{"formula": "BeCu₂Mg₃", "sg": "Fd-3m", "case": "(111) face, slab: large", "xc": "r²SCAN", "r2SCAN-calculated chlorine adsorption energy ΔE_Cl [eV]": -2.49, "energy of adsorption of OH (r²SCAN meta-GGA) [eV]": -2.14, "r2SCAN adsorption energy of Cl relative to that of OH [eV]": -0.35}
{"formula": "TaMg₂La₂Sr₂SbO₁₂", "sg": "P1", "xc": "HSE06", "E_form [eV atom⁻¹]": -2.95}
{"formula": "SnCa₄As₄", "sg": "P2₁2₁2₁", "xc": "r²SCAN", "net spin moment [μ_B/atom]": 0.00}
{"formula": "PdHf₂N", "sg": "P4/nmm", "case": "(001) face", "xc": "r²SCAN", "E_vac − E_F [eV]": 4.94}
{"formula": "SnGeS₄", "sg": "Pban", "xc": "HSE06", "theoretical band gap E_g [eV]": 2.10}
{"formula": "PtNi", "sg": "P-3m1", "xc": "r²SCAN", "ρ [g/cm³]": 15.75, "formation energy ΔE_cp relative to the most competing phases [meV/atom]": 143, "cohesive energy E_c [eV atom⁻¹]": 5.16, "electronic density of states at the Fermi level N(E_F) [per eV per atom]": 0.67}
{"formula": "Mg₃CuYS₅", "sg": "C2/m", "xc": "r²SCAN", "elastic shear modulus [GPa]": 41, "elastic modulus [GPa]": 106}
{"formula": "Rh₂Ni₄FeMn", "sg": "I4/mmm", "xc": "r²SCAN", "B_0 [GPa]": 198}
{"formula": "Dy₅MoB₆O₁₈", "sg": "P-3", "xc": "r²SCAN", "formation energy ΔE_cp relative to the most competing phases [meV/atom]": 54}
{"formula": "Pd₃GeSb₂", "sg": "Pnma", "xc": "r²SCAN", "ρ [g/cm³]": 9.08, "formation energy ΔE_cp relative to the most competing phases [meV/atom]": 54, "cohesive energy E_c [eV atom⁻¹]": 3.91, "electronic density of states at the Fermi level N(E_F) [per eV per atom]": 0.39}
{"formula": "Bi₂OS₂", "sg": "P4/nmm", "xc": "HSE06+D3", "theoretical band gap E_g [eV]": 1.21, "observed": "band gap = 0.99 eV (tetragonal layered, CeOBiS2 type, powder, diffuse reflectance)"}
{"formula": "BeZn₂Te₃", "sg": "Cmc2₁", "xc": "r2SCAN+rVV10", "E_form [eV atom⁻¹]": -0.50}
{"formula": "HfZr2", "sg": "Cmcm", "case": "(310) surface", "xc": "r²SCAN", "surface energy [J m⁻²]": 1.90}
{"formula": "Sn₆InBiTe₈", "sg": "Pm", "case": "H at an interstitial site", "xc": "r²SCAN", "remark": "may include the filling of a band", "H binding energy (one added atom) [eV]": -0.98}
{"formula": "Ir₄Cu₄BiBa₇O₂₄", "sg": "P1", "xc": "r2SCAN+U", "E_form [eV atom⁻¹]": -1.77}
{"formula": "Ga₄ZrTm", "sg": "Imm2", "case": "(103) face", "xc": "r²SCAN", "remark": "on the Tm side of (103), next to Ga, Tm and Zr", "DFT-r2SCAN reaction barrier for N₂ dissociation from the adsorbed molecular precursor [eV]": 1.35, "dissociative adsorption barrier of gas-phase N₂ (r2SCAN) [eV]": 0.49, "r2SCAN final-state (FS) energy of N₂ split into neighbouring adsorbates [eV]": -1.36, "r²SCAN transition state energy for dissociative chemisorption of N₂ [eV]": 0.49}
{"formula": "Cs8Sn7PoI8O48", "sg": "C2", "xc": "r2SCANh", "theoretical SOC-corrected band gap [eV]": 2.02, "ρ [g/cm³]": 4.82, "formation energy ΔE_cp relative to the most competing phases [meV/atom]": 85}
{"formula": "CoFeB₈", "sg": "P-4m2", "xc": "r²SCAN", "theoretical band gap E_g [eV]": 0.00}
{"formula": "Co₂MgS₄", "sg": "Fd-3m", "xc": "DD-r2SCANH", "theoretical band gap E_g [eV]": 1.83}
{"formula": "SrAu2O4", "sg": "I41/a", "xc": "r²SCAN", "theoretical band gap E_g [eV]": 1.93}
{"formula": "Ga₃ZnNaGeTe₄", "sg": "P2₁3", "xc": "r2SCAN+rVV10", "ρ [g/cm³]": 5.30, "formation energy ΔE_cp relative to the most competing phases [meV/atom]": 61, "cohesive energy E_c [eV atom⁻¹]": 3.03}
{"formula": "TiBaTeO₆", "sg": "P-31c", "xc": "HSE06", "theoretical band gap E_g [eV]": 4.29}
{"formula": "Li3Ni2", "sg": "R-3m", "xc": "r²SCAN", "ρ [g/cm³]": 3.71, "cohesive energy E_c [eV atom⁻¹]": 2.72, "electronic density of states at the Fermi level N(E_F) [per eV per atom]": 0.299}
{"formula": "Sc₄Ca₃O₉", "sg": "C2/m", "xc": "r²SCAN", "optical dielectric constant calculated with r2SCAN": 4.09}